DFT results

Au1 C6 in P6/mmm, hexagonal was studied in GFN1-xTB (tight binding) (remark: doubtful: it relaxed to a cell whose proportions differ from the given one's by over 8%), where its density of electronic states g(E) within roughly 0.2 eV on either side of the Fermi level equals 0.271 states/eV per atom. Within r²SCAN, Au3 Se2 in P-42_1m, tetragonal is found to have a density of electronic states g(E) within roughly 0.2 eV on either side of the Fermi level of 0.749 states/eV per atom. Within PBE, C1 Ge4 in C2/m, monoclinic is found to have a density of electronic states g(E) within roughly 0.2 eV on either side of the Fermi level of 0.065 states/eV per atom. N2 Ta1 V1 in Pmm2, orthorhombic was studied in RPBE (remark: doubtful), where its density of electronic states g(E) within roughly 0.2 eV on either side of the Fermi level equals 0.091 states/eV per atom. Within PBE, Co3 Mn3 Sn2 in Amm2, orthorhombic (-1% equibiaxial strain in (001)) is found to have a density of electronic states g(E) within roughly 0.2 eV on either side of the Fermi level of 1.114 states/eV per atom, a spin polarization P close to the Fermi level of -35.37 %, a largest atomic spin magnetic moment of 2.402 μ_B, a strain energy Es of 1.865 meV atom⁻¹ and an average in-plane stress (tensile positive) of -1.817 GPa. Within LDA, hcp Re in P63/mmc (+1.5% biaxial strain in the (0001) plane) is found to have a density of electronic states g(E) within roughly 0.2 eV on either side of the Fermi level of 0.853 states/eV per atom, a strain energy Es of 14.28 meV atom⁻¹ and an average in-plane stress (tensile positive) of 10.83 GPa. Within PBEsol, C1 Ge1 Si2 in Cm, monoclinic is found to have a density of electronic states g(E) within roughly 0.2 eV on either side of the Fermi level of 0.138 states/eV per atom. Within PBE, Ge4 Pd1 Ru1 Ti2 in Pm, monoclinic is found to have a density of electronic states g(E) within roughly 0.2 eV on either side of the Fermi level of 0.636 states/eV per atom. Hf1 Rh1 Si1 in P-62m, hexagonal was studied in LAK, where its density of electronic states g(E) within roughly 0.2 eV on either side of the Fermi level equals 0.503 states/eV per atom. Within optB88-vdW, As1 Ni1 Pd1 in P-62m, hexagonal (uniaxial strain ∥ [11-20]: +2.4%) is found to have a density of electronic states g(E) within roughly 0.2 eV on either side of the Fermi level of 0.682 states/eV per atom, a strain energy Es of 1.992 meV atom⁻¹ and a uniaxial stress σ (positive in tension) of 1.858 GPa. Within r²SCAN, Ni1 Pd1 Si2 in Pmn2_1, orthorhombic (uniaxial strain ∥ [001]: +2%) is found to have a density of electronic states g(E) within roughly 0.2 eV on either side of the Fermi level of 0.246 states/eV per atom. Within PBE, Ge1 Si3 Ta1 Ti1 in C2, monoclinic is found to have a density of electronic states g(E) within roughly 0.2 eV on either side of the Fermi level of 0.275 states/eV per atom. Ga1 In3 in Cmmm, orthorhombic (-1.5% equibiaxial strain in (100)) was studied in r²SCAN, where its density of electronic states g(E) within roughly 0.2 eV on either side of the Fermi level equals 0.381 states/eV per atom and its average in-plane stress (tensile positive) equals -1.247 GPa. Fe3 Ta1 in Fm-3m, cubic was studied in PBE, where its density of electronic states g(E) within roughly 0.2 eV on either side of the Fermi level equals 0.490 states/eV per atom, its average Fermi velocity equals 3.272 10⁵ m/s, its spin polarization P close to the Fermi level equals 11.35 %, its Voigt–Reuss–Hill shear modulus equals 83.69 GPa, its E_Hill equals 222.0 GPa and its elastic constant C11 equals 290.6 GPa. Within PBE, Ba1 S1 Sb2 Ti2 in P4/mmm, tetragonal is found to have a density of electronic states g(E) within roughly 0.2 eV on either side of the Fermi level of 0.872 states/eV per atom, a spin polarization P close to the Fermi level of 24.66 % and a largest atomic spin magnetic moment of 0.524 μ_B. S6 W2 Zr1 in P3m1, trigonal (-0.5% equibiaxial strain in (0001)) was studied in PBE+D3(BJ) (remark: doubtful), where its density of electronic states g(E) within roughly 0.2 eV on either side of the Fermi level equals 0.137 states/eV per atom. Within AM05, Br1 P1 Ti2 in P-6m2, hexagonal ((0001) biaxial strain, ε∥ = +2%, ε⊥ = 0) is found to have a density of electronic states g(E) within roughly 0.2 eV on either side of the Fermi level of 0.793 states/eV per atom and an average Fermi velocity of 1.952 10⁵ m/s. Within PBEsol, fcc Ag is found to have a density of electronic states g(E) within roughly 0.2 eV on either side of the Fermi level of 0.261 states/eV per atom, an average Fermi velocity of 14.21 10⁵ m/s, a Voigt–Reuss–Hill shear modulus of 36.07 GPa, an E_Hill of 98.28 GPa, a Poisson's ratio (Voigt–Reuss–Hill average) of 0.362 and a longitudinal sound speed in the polycrystalline material of 3.939 km/s. Experimentally, it has a shear modulus of 28.6 GPa, a Young's modulus of 82.7 GPa (isotropic), a Poisson's ratio of 0.379 (polycrystal, 291 K, worked) and a longitudinal speed of sound of 3.646 km/s (298 K, quasi-isotropic). Within LDA, Hf2 N5 Ti3 in R-3m, rhombohedral (+2% equibiaxial strain in (0001)) is found to have a density of electronic states g(E) within roughly 0.2 eV on either side of the Fermi level of 0.405 states/eV per atom. Co4 Pd1 in Immm, orthorhombic was studied in vdW-DF2, where its density of electronic states g(E) within roughly 0.2 eV on either side of the Fermi level equals 1.099 states/eV per atom, its spin polarization P close to the Fermi level equals -75.12 % and its largest atomic spin magnetic moment equals 1.744 μ_B. Within WC, Bi3 La1 in Pm-3m, cubic is found to have a density of electronic states g(E) within roughly 0.2 eV on either side of the Fermi level of 0.564 states/eV per atom. 1T-TaSe2 (-3% equibiaxial strain in (0001)) was studied in PBE+D3(BJ), where its density of electronic states g(E) within roughly 0.2 eV on either side of the Fermi level equals 0.445 states/eV per atom, its average Fermi velocity equals 6.501 10⁵ m/s, its strain energy Es equals 21.10 meV atom⁻¹ and its average in-plane stress (tensile positive) equals -5.729 GPa. half-Heusler DyPtBi was studied in PBEsol (remark: not the ground state), where its density of electronic states g(E) within roughly 0.2 eV on either side of the Fermi level equals 2.933 states/eV per atom, its average Fermi velocity equals 0.525 10⁵ m/s, its spin polarization P close to the Fermi level equals -92.82 % and its largest atomic spin magnetic moment equals 4.760 μ_B. Within LDA, Al1 Ge1 Nd1 in I4_1md, tetragonal is found to have a density of electronic states g(E) within roughly 0.2 eV on either side of the Fermi level of 4.061 states/eV per atom, a spin polarization P close to the Fermi level of 91.84 % and a largest atomic spin magnetic moment of 3.082 μ_B. As measured, it has an ordered moment of 3.03 μB (tetragonal LaPtSi type, for Nd, 1.5 K, single crystal neutron diffraction). Within r²SCAN, Nb2 Ru3 Ta1 in P4/mmm, tetragonal ((100) biaxial strain, ε∥ = -3.6%, ε⊥ = 0) is found to have a density of electronic states g(E) within roughly 0.2 eV on either side of the Fermi level of 0.930 states/eV per atom. Within PBE, P2 Ru1 Zn1 in R3m, rhombohedral (+0.8% equibiaxial strain in (0001)) is found to have a density of electronic states g(E) within roughly 0.2 eV on either side of the Fermi level of 0.741 states/eV per atom and an average Fermi velocity of 3.623 10⁵ m/s. Within LDA, alpha-Sn in Fd-3m (+1.5% biaxial strain in the (001) plane, other dimensions held) is found to have a density of electronic states g(E) within roughly 0.2 eV on either side of the Fermi level of 0.070 states/eV per atom, a strain energy Es of 4.861 meV atom⁻¹ and an average in-plane stress (tensile positive) of 1.406 GPa. Within PBEsol, BiSe3 in R3m is found to have a density of electronic states g(E) within roughly 0.2 eV on either side of the Fermi level of 0.689 states/eV per atom and an average Fermi velocity of 6.317 10⁵ m/s. Mn1 Ta1 Zr1 in Imma, orthorhombic (-1% equibiaxial strain in (010)) was studied in PBEsol, where its density of electronic states g(E) within roughly 0.2 eV on either side of the Fermi level equals 0.777 states/eV per atom. TaTi3Si4 in Pmmm (+1.6% biaxial strain in the (001) plane, other dimensions held) was studied in LDA, where its density of electronic states g(E) within roughly 0.2 eV on either side of the Fermi level equals 0.614 states/eV per atom, its strain energy Es equals 6.656 meV atom⁻¹ and its average in-plane stress (tensile positive) equals 4.637 GPa. Within rev-vdW-DF2, Ga1 In1 N1 Sb1 in R3m, rhombohedral is found to have a density of electronic states g(E) within roughly 0.2 eV on either side of the Fermi level of 0.210 states/eV per atom. Within SCAN, Nb1 O1 S1 in Pmn2_1, orthorhombic is found to have a density of electronic states g(E) within roughly 0.2 eV on either side of the Fermi level of 0.439 states/eV per atom.